## monoclinic Ni3Pd3Sn2 (#11), +4.5% [001]/[010] shear strain
vdW-DF2 results
density of states N(E) averaged over approximately EF ± 0.4 eV: 0.672 states/eV per atom

## triclinic C14H12O8S4 (#2), uniaxial strain ε = +1.2% along [100]
r2SCAN+D3(BJ) results
lattice parameter a: 6.940 Å
b-axis length: 7.711 Å
unit-cell parameter c: 8.361 Å
ρ: 1.723 g/cm^3
average nearest-neighbor distance: 1.249 Å
minimum first-shell coordination distance d_min of H: 1.086 Å
measured: C14H12O8S4 (P-1): a = 6.867, b = 7.878, c = 8.434 Å (single crystal, 100 K, single-crystal X-ray diffraction, on the paper's own axes)

## hexagonal AuZnAs (#186)
WC results
density of states N(E) averaged over approximately EF ± 0.2 eV: 0.170 states/eV per atom

## HgCoC4N4Se4 (I-4)
PBEsol results
remark: doubtful: it relaxed to a cell whose proportions differ from the given one's by over 8%
cell volume per atom: 21.6 Å^3/atom
measured: volume = 21.00 Å³/atom (213 K, diffraction)

## Ge2Si3 (Imma), -1% biaxial strain in the (010) plane
r2SCAN results
maximum first-shell bond length around silicon: 2.394 Å
ε⊥ (normal to the (010) plane): 0.465 %

## tetragonal BeHgSiSe4 (#82)
revM11 results
theoretical smallest direct gap: 6.483 eV

## orthorhombic Nb2SnMoSe8 (#25)
SCAN results
remark: doubtful: it includes the strain energy of another functional's geometry
heat of formation: -0.55 eV atom⁻¹

## CoSi2 (Pnnm)
HSEsol results
remark: doubtful: it includes the strain energy of another functional's geometry
relative total energy (I4/mcm phase taken as zero): 132.9 meV atom⁻¹

## hexagonal IrNi3Si2 (#187)
optB88-vdW results
density of states N(E) averaged over approximately EF ± 0.2 eV: 0.554 states/eV per atom

## tetragonal HfPd9Si2 (#123)
LDA results
theoretical bandgap energy: 0.00 eV

## tetragonal Pt8Sn (#139), +0.8% (110) biaxial strain
r2SCAN results
cell volume per atom: 15.8 Å^3/atom

## monoclinic CeY3Rh4P4 (#5), +1% (001) biaxial strain
r2SCAN results
lattice parameter a: 5.648 Å
b-axis length: 14.44 Å
unit-cell parameter c: 5.533 Å
ρ: 6.934 g/cm^3
average nearest-neighbor distance: 2.554 Å
minimum first-shell coordination distance d_min of Rh: 2.324 Å

## orthorhombic In2Sb2Se3Te3 (#44)
PET-MAD-S 1.6 (machine-learned potential) results
heat of formation: -0.14 eV atom⁻¹

## tetragonal CsCuBr3 (#139), +2.4% [001] uniaxial strain, lateral dimensions fixed
HSE06 results
average nearest-neighbor distance: 2.635 Å
minimum first-shell coordination distance d_min of Br: 2.292 Å
maximum first-shell bond length around bromine: 2.350 Å

## GaAlSb2 (P-4m2), P-4m2 order with 22% unlike pairs
HSE06 results
theoretical bandgap energy: 1.29 eV

## thoreaulite (Ta2SnO6)
HSE06 results
theoretical smallest direct gap: 3.147 eV
harmonic mean of the directional hole effective masses: 1.134 m0

## Ru2CoNi2Al3 (R3m)
PET-OMat-S (machine-learned potential) results
bulk modulus B0: 182 GPa

## monoclinic SrCF (#12)
HSE06 results
heat of formation: -2.06 eV atom⁻¹

## tetragonal LaGa2Sb (#123)
r2SCAN results
remark: doubtful
mean Fermi velocity ⟨vF⟩: 6.515 10⁵ m/s

## VCr (Imma)
LDA results
density of states N(E) averaged over approximately EF ± 0.2 eV: 0.735 states/eV per atom
mean Fermi velocity ⟨vF⟩: 4.547 10⁵ m/s

## orthorhombic In2O3 (#36), +1.5% (001) biaxial strain
PET-MAD-S 1.6 (machine-learned potential) results
cell volume per atom: 19.5 Å^3/atom
measured: unstrained In2O3 (R-3c): volume = 12.61 Å³/atom (diffraction)

## orthorhombic Nb5Ni (#65), +2% [001] uniaxial strain, lateral dimensions fixed
PBEsol results
density of states N(E) averaged over approximately EF ± 0.2 eV: 1.019 states/eV per atom
E_strain: 4.732 meV atom⁻¹
σ (uniaxial, tension positive): 5.280 GPa

## trigonal PdRuF6 (#149)
r2SCAN results
density of states N(E) averaged over approximately EF ± 0.2 eV: 0.515 states/eV per atom
highest spin magnetic moment among all atomic sites: 1.434 μ_B

## Tl2PbBr4 (C2/m), -1.2% uniaxial strain along [100]
r2SCAN results
electron effective mass: 0.30 m0

## CdSbTe2Cl (C2/m)
r2SCAN results
heat of formation: -0.51 eV atom⁻¹

## HfTi5C4 (P3m1), at 8 GPa
r2SCAN+SOC results
cell volume per atom: 12.1 Å^3/atom

## trigonal ScCsSe2O8 (#164)
LDA results
electron effective mass: 0.64 m0

## tetragonal MnPt4Pd3 (#139)
PBEsol results
cell volume per atom: 14.6 Å^3/atom

## tetragonal PbO
r2SCAN+rVV10 results
electron effective mass: 0.32 m0

## tetragonal CdHf2Mo (#123)
PBEsol results
C13: 98.30 GPa
C33: 139.1 GPa
C44: 54.25 GPa
Poisson's ratio (Hill): 0.323
speed of sound (longitudinal, polycrystalline): 3.995 km/s
S-wave velocity of the polycrystalline material: 2.042 km/s

## hexagonal Re3Se2Te4 (#187)
HSEsol results
theoretical bandgap energy: 0.00 eV

## tetragonal HfTa7 (#123)
MACE-MPA-0 (machine-learned potential) results
C44: 36.27 GPa
Poisson's ratio (Hill): 0.426
speed of sound (longitudinal, polycrystalline): 3.625 km/s
S-wave velocity of the polycrystalline material: 1.304 km/s
Debye temperature ΘD from the average sound velocity: 166.0 K